crystal, symmetry, case, experiment, functional, result
NbO(PO4), P4/n, -, -, DFT-HSE06, calculated least direct gap 5.20 eV; calculated band gap with spin-orbit coupling 5.02 eV
chalcopyrite ZnGeP2, I-42d, "gap: own, wavelength: 589, thickness: 500", "refractive index 3.1 (chalcopyrite, mid-infrared), size of the birefringence 0.0397 (single crystal, long-infrared value)", DFT-r2SCAN, calculated height of the onset of absorption above the band gap 0.54 eV; calculated Kane energy of the transition across the least direct gap 0.00 eV; refractive index at 589 nm 4.04; birefringence at 589 nm 0.075
Li3Ti3V5Co8Si8(100), Pmm2, spin-restricted, -, DFT-r2SCAN, surface energy 2.65 J/m2
LiYAlPN4, I-4, -, -, an estimate of Ce³⁺'s light (PBEsol ΔSCF and a learned potential's force constants), estimated Stokes shift of Ce³⁺ 0.17 eV; estimated width of each of Ce³⁺'s two emission bands at 300 K 171 meV
V16Mo16O87Se, Cm, -, -, r2SCAN+rVV10, density 3.81 g/cm³; energy above competing phases 92 meV/atom; cohesive energy 5.73 eV/atom
Pt3In5, C2/m, -, -, DFT-r2SCAN, density 11.58 g/cm³; energy above competing phases 34 meV/atom; cohesive energy 4.21 eV/atom; states at Fermi level 0.31 per eV per atom
Ti2TaB4, Imm2, -, -, DFT-r2SCAN, bulk modulus 261 GPa
Ni2Mo3O8, P63mc, -, -, r2SCAN+rVV10, shear modulus 48 GPa; Young's modulus 134 GPa
ordered MgSiAs1.5P0.5, C2, -, -, DFT-r2SCAN, net magnetic moment 0.00 μB/atom
CuSiO3, Pmma, -, -, r2SCAN+rVV10, shear modulus 30 GPa; Young's modulus 78 GPa
K2PbSnIBrCl4(-112), P-1, -, -, r2SCAN+rVV10, surface energy 0.21 J/m2
KBa4Sr3Bi3Te3(20-1), P21/m, -, -, r2SCAN+rVV10, surface energy 0.51 J/m2